{"compound": "half-Heusler MgCuSn", "method": "PBEsol", "bulk modulus B [GPa]": 73}
{"compound": "MnTiO4", "space_group": "Cmmm, no. 65", "method": "r2SCAN+U", "average linear thermal expansion coefficient at 300 K from r2SCAN+U in the full quasi-harmonic approximation [10⁻⁶/K]": 5.9, "r²SCAN+U fraction of the positive part of CTE(300 K) compensated by modes with γ_i < 0 [%]": 2, "r2SCAN+U lattice thermal conductivity divided by linear CTE at 300 K [MW/m]": 3.92}
{"compound": "Mg3Zn5O8", "space_group": "Pmc21", "system": "temperature: 300", "method": "Boltzmann equation in PET-MAD, on a structure that the potential relaxed and DFT didn't", "phonon mean free path at which the normalized cumulative κ_L reaches 0.5 (BTE with an MLFF, T = 300 K) [nm]": 74.9, "MLIP lattice thermal conductivity in the a direction at 300 K from the phonon BTE [W/m-K]": 29.06, "κ_ph,b (300 K, MLIP + BTE) [W/m-K]": 14.08, "κ_L,c(300 K) from MLIP + phonon BTE [W/m-K]": 28.85}
{"compound": "Mn2NH", "space_group": "R-3m, no. 166", "method": "r²SCAN", "net magnetic moment μ [μ_B/atom]": 0.00}
{"compound": "GeSiAs2", "space_group": "P2/m", "method": "r²SCAN", "volume [Å^3/atom]": 31.8}
{"compound": "Cu4Mn13Al11Te32", "space_group": "P-4, no. 81", "method": "r²SCAN", "computed band-gap energy [eV]": 0.00}
{"compound": "Co4Zn9", "space_group": "I-43m, no. 217", "method": "r²SCAN", "r2SCAN full-QHA average linear CTE at 300 K [10⁻⁶/K]": 17.3, "percentage of the positive CTE contribution offset by negative-Grüneisen modes at 300 K (r2SCAN) [%]": 0.00, "r2SCAN mismatch in average coefficient of linear thermal expansion at 300 K against a target of 21 × 10⁻⁶/K [10⁻⁶/K]": 5.2}
{"compound": "Sc2Al4C5", "space_group": "R-3m", "method": "r²SCAN", "remark": "the magnetic order is undecided", "net magnetic moment μ [μ_B/atom]": 0.04}
{"compound": "LiTb2Ir2", "space_group": "Immm, no. 71", "method": "the free ion's multiplets", "theoretical free-ion effective moment per f ion at 300 K [μ_B]": 9.7}
{"compound": "AgCuAl2Te4", "space_group": "I-4, no. 82", "method": "HSE06", "computed band-gap energy [eV]": 2.13}
{"compound": "Mn2BiTe", "space_group": "P4/nmm", "system": "double counting: fixed, bands: r2scan, kelvin: 600, wavelength: 5000", "method": "r2SCAN+DMFT at 600 K with no U on the anions and a fixed double counting", "paramagnetic gap from the DMFT optics calculation [eV]": 0.0, "DMFT reflectance at 5000 nm [%]": 70, "DMFT absorption coefficient at 5000 nm [per μm]": 14.5, "DMFT optical conductivity integrated up to 0.5 eV, normalized to the band-structure value [%]": 73, "solar absorptance α_s of a planar surface (DMFT) [%]": 55, "light transmittance τ_v (metal film, thickness 10 nm, DMFT) [%]": 41}
{"compound": "HgIn2S3Cl2", "space_group": "C2", "method": "a learned potential, on a structure that the potential relaxed and DFT didn't", "MLIP-relaxed volume (no DFT relaxation) [Å^3/atom]": 26.68, "energy of formation ΔE_f from a machine-learned interatomic potential at the geometry optimized with that potential rather than DFT [eV/atom]": -0.758, "ΔE_MLIP vs. competing phases (MLIP-relaxed, not DFT-relaxed) [meV per atom]": 95}
{"compound": "LiZnInAsP", "space_group": "Pmm2, no. 25", "method": "DD-r2SCANH with spin-orbit coupling", "difference between the lowest direct and fundamental band gaps (E_dir − E_g) in DD-r2SCANH [eV]": 0.00}
{"compound": "tin monotelluride (SnTe)", "space_group": "Pnma, no. 62", "experiment": "SnTe (Fm-3m): shear modulus = 20.8 GPa (isotropic average of measured elastic constants), Young's modulus = 51.2 GPa (ultrasonic pulse echo)", "method": "r²SCAN", "shear modulus G [GPa]": 13, "Young's modulus E [GPa]": 31}
{"compound": "KSbS2", "space_group": "C2/c, no. 15", "experiment": "band gap = 1.67 eV (polycrystal, 300 K, database entry flagged as not calculated)", "method": "DD-RSH-CAM with spin-orbit coupling", "computed band-gap energy [eV]": 2.64}
{"compound": "LuPaO4", "space_group": "R-3m", "method": "r²SCAN", "formation energy [eV/atom]": -3.96}
{"compound": "BeGaNS", "space_group": "P3m1", "method": "DD-r2SCANH with spin-orbit coupling", "computed band-gap energy [eV]": 1.95}
{"compound": "Ca2AsS", "space_group": "R-3m, no. 166", "method": "r2SCAN, from the Fermi surface", "average Drude plasma frequency [eV]": 3.18}
{"compound": "L21 TmPd2Sn (111)", "method": "r²SCAN", "E_surf [J/m2]": 1.32}
{"compound": "D019 Co3Pt", "space_group": "P63/mmc, no. 194", "method": "r²SCAN", "mass density [g/cm³]": 12.87, "formation energy ΔE_cp relative to the most competing phases [meV per atom]": -49, "cohesive energy per atom [eV/atom]": 5.08, "DOS at E_F [per eV per atom]": 0.49}
{"compound": "Cs2TeSeS", "space_group": "Cc", "method": "r2SCAN+rVV10", "volume [Å^3/atom]": 37.0}
{"compound": "Zr3Ag", "space_group": "Pm-3m", "method": "r2SCAN+rVV10", "shear modulus G [GPa]": 20, "Young's modulus E [GPa]": 57}
{"compound": "Cs2MgP2O6 (01-12)", "space_group": "R-3m, no. 166", "method": "r2SCAN+rVV10", "E_vac − E_VBM [eV]": 4.54}
{"compound": "ordered In1.25Ga0.75Te5", "space_group": "I-4, no. 82", "method": "r2SCAN+rVV10", "bulk modulus B [GPa]": 23}
{"compound": "Tl2CuZnScTe4", "space_group": "R3m", "method": "r²SCAN", "formation energy [eV/atom]": -0.65}
{"compound": "RuPt2", "space_group": "P4/nmm", "method": "r2SCAN+rVV10", "formation energy [eV/atom]": -0.02}
{"compound": "Sm3Ni6Sb5", "space_group": "P-6, no. 174", "method": "r²SCAN", "remark": "4f moments left out", "net magnetic moment μ [μ_B/atom]": 0.00}
{"compound": "Ti3Ru3AsP2", "space_group": "P-62c", "method": "r2SCAN+rVV10", "volume [Å^3/atom]": 13.9}
{"compound": "Al3CrZr24N32", "space_group": "I4/mmm, no. 139", "method": "r²SCAN", "remark": "the magnetic order is undecided", "net magnetic moment μ [μ_B/atom]": 0.05}
{"compound": "AlSiS", "space_group": "R-3m, no. 166", "system": "orbitals: Al S Si", "method": "r2SCAN+D4", "exfoliation energy [meV/Å^2]": 13.2, "Al s contribution to the monolayer valence band maximum [%]": 0.00, "relative Al-p weight at the valence band edge of the isolated layer [%]": 2, "S s contribution to the monolayer valence band maximum [%]": 0.00, "relative S-p weight at the valence band edge of the isolated layer [%]": 0.00, "Si s contribution to the monolayer valence band maximum [%]": 0.00}
{"compound": "Ni3ZnGaGe", "space_group": "P-6m2", "method": "r²SCAN", "mass density [g/cm³]": 7.68, "cohesive energy per atom [eV/atom]": 3.95, "DOS at E_F [per eV per atom]": 0.496}
{"compound": "Zn2Si5O12", "space_group": "P21, no. 4", "method": "HSE06", "computed lowest direct bandgap [eV]": 5.81}